DFT results

formula  space group  system  theory  remark  result  lab value
Hf2NbIn  Cmcm  -  r2SCAN+rVV10  -  density 11.50 g/cc; energy relative to the most stable decomposition products 16 meV/atom; cohesive energy of the solid 5.87 eV atom⁻¹; density of states at the Fermi level 0.82 per eV per atom  -
Y5Ge3  P63/mcm  -  r2SCAN+rVV10  -  magnetization M 0.00 μ_B/atom  -
MnCo2Ga8  I4/mmm  -  r²SCAN  -  weighted surface energy γ̄ (Wulff shape) 1.18 J/m²; equilibrium morphology flatness 1; elongation of the equilibrium crystal habit 1.091; sphericity of the Wulff shape 0.94; ΔEf (5 nm particle) -0.023 eV atom⁻¹  -
K3BiTe3  P213  -  r2SCAN+rVV10  -  density 4.33 g/cc; energy relative to the most stable decomposition products -14 meV/atom; cohesive energy of the solid 2.77 eV atom⁻¹  -
Pd6SnSbTe  I4mm  -  r²SCAN  -  E_f -0.43 eV atom⁻¹  -
PuNi2Si2  I4/mmm  -  r2SCAN+rVV10  -  E_f -0.74 eV atom⁻¹  -
GaSe2  P-1  -  the study of doping limits (r2SCAN+rVV10, against HSE06's band edges)  -  n-type doping limit below the conduction band minimum 0.89 eV  -
Cs2SnGe3O9(10-10) surface  P63/m  -  r²SCAN  may be polar  surface energy 1.34 J/m²  -
monoclinic BaIrO3(100) surface  C2/m  -  r²SCAN  -  ΔE_H* (r2SCAN) -0.92 eV; r²SCAN adsorption energy of CH3 -0.29 eV; E_ads(H) − E_ads(CH3) (r²SCAN) -0.64 eV  -
Cs6OCl4  R-3c  -  r²SCAN  -  cell volume per atom 39.1 Å3/atom  volume 38.18 Å³/atom (diffraction)
BaGe  Pnma  -  r2SCAN+rVV10  -  magnetization M 0.00 μ_B/atom  -
MgRh3B2(21-31) surface  P6/mmm  -  r²SCAN  -  work function Φ 4.56 eV  -
Li2PtGa(111) surface  F-43m  -  RPA, on RPBE's structures  -  adsorption energy of CO in the random phase approximation -0.65 eV  -
Nb5Cu4Si4  I4/m  -  r²SCAN  -  cell volume per atom 14.3 Å3/atom  volume 14.38 Å³/atom (diffraction)
TiSn15O32  Fmmm  -  B3LYP  -  E_f -1.76 eV atom⁻¹  -
Mn2CoB2  Cmmm  -  r2SCAN+rVV10  -  magnetization M 1.38 μ_B/atom  -
ReFeSi(100) surface  Pm  -  RPBE  -  RPBE adsorption energy of O -0.39 eV; RPBE adsorption energy of C 2.49 eV; difference in energy of adsorption (C minus O) at the GGA-RPBE level 2.874 eV  -
Zr3Pt4  R-3  -  r²SCAN  +1.19 eV and +1.13 eV on other faces  E_ads(H) − E_ads(CO) (r²SCAN) 1.60 eV  -
Ga3AlO6  P-1  -  r²SCAN  -  theoretical lowest direct bandgap 3.53 eV  Al0.5Ga1.5O3 (alloy, monoclinic beta, C2/m): band gap 5.15 eV (film, XPS energy loss onset)
Y17CrZr6O36  P1  -  r²SCAN  -  E_f -3.64 eV atom⁻¹  -
Bi24IrTe23Se24  Cm  -  r2SCAN+rVV10  -  rigidity modulus 12 GPa; elastic modulus (E) 31 GPa  -
Ag7Cd16InGa8S32(110) surface  Cm  -  r²SCAN  -  surface energy 0.31 J/m²  -
V5CAs3  P63/mcm  -  r²SCAN  -  density 7.10 g/cc; energy relative to the most stable decomposition products 134 meV/atom; cohesive energy of the solid 4.91 eV atom⁻¹; density of states at the Fermi level 0.59 per eV per atom  -
La2InO2  I4/mmm  (103) surface  PBEsol  -  work function Φ 2.71 eV  -